Q: What does DFT (LDA) give for ZnTe (zinc telluride) (space group F4̄3m, No. 216)?
A: The calculated band-gap energy is 1.33 eV.
Experimentally, ZnTe (F-43m) has a band gap of 2.26 eV.

Task: estimate the GW (G0W0 from PBE) result for brucite MgH₂O₂ (at 1.5 GPa).
Answer: calculated band-gap energy 7.76 eV

Task: estimate the SCC-DFTB (tight binding) result for lonsdaleite Si.
Answer: calculated band-gap energy 1.26 eV
When it is measured, the band gap is 1.2 eV (4-layer polytype, optical transmission).

Q: What does DFT (r2SCAN) give for RuVN2 (space group P-6m2) (on the lattice of TaVN2)?
A: The calculated band-gap energy is 0.00 eV.

Q: What does GW (G0W0 from PBEsol) give for α-quartz SiO2 (space group P3121) (+1% biaxial strain in the (0001) plane)?
A: The calculated band-gap energy is 8.79 eV.
As measured, unstrained SiO2 (hexagonal, P3121) has a band gap of 8.9 eV (direct).

Task: estimate the DFT (LDA) result for zinc-blende AlAs (space group F4̄3m, No. 216).
Answer: calculated band-gap energy 1.56 eV
Experiment gives it a band gap of 2.16 eV (298 K).

Q: What does hybrid DFT (HSE06) give for BaPbSe₂ (barium lead selenide) (space group P4/mmm, No. 123)?
A: The calculated band-gap energy is 1.58 eV.

Q: What does vdW-DF-cx give for delafossite AgInO2 (space group R-3m) (+3% biaxial strain in the (0001) plane) (remark: doubtful: the gap is so narrow that the bands may be crossed or inverted)?
A: The calculated band-gap energy is 0.14 eV.
In the lab, unstrained AgInO2 (R-3m) shows an optical gap of 1.9 eV (optical onset).